Calculated properties

[DFT (r2SCAN)] BaCsGe2O7Sc [P2_1/m, #11]: net magnetization = 0.0 μB/atom
[DFT (PBE)] B2 GaIr: formation energy = -0.4 eV atom⁻¹; vs experiment: formation enthalpy = -86.6 kJ/mol, or -0.4488 eV/atom (298 K, direct synthesis calorimetry)
[r2SCAN+rVV10] ClY [R-3m, #166]: computed band gap = 0.0 eV
[DFT (r2SCAN)] HfCoGa5 [I4/mmm]: ρ = 8.82 g/cm³, E_hull (compound itself excluded from the hull) = 30 meV/atom, cohesive energy = 3.93 eV atom⁻¹, DOS at EF = 0.30 per eV per atom
[HSE (33% exact exchange) defect energies in mass action] GaP, doped with 10^20.1 cm⁻³ Zn, grown at 1000 °C with anion share 0.6: decimal logarithm of the hole number density per cubic centimetre = 19.63, base-10 logarithm of the compensating charge per cubic centimeter = 19.46, dopant supersaturation = 0.0974 eV
[DFT (PBEsol)] F6NaRbZr [P3m1, #156]: volume per atom = 16 Å³/atom
[DFT (r2SCAN)] FOSc [Pca2_1, #29]: net magnetization = 0.0 μB/atom
[DFT (PBEsol)] Ho2NiCuSb2 [P-4m2] (remark: 4f moments left out): net magnetization = 0.0 μB/atom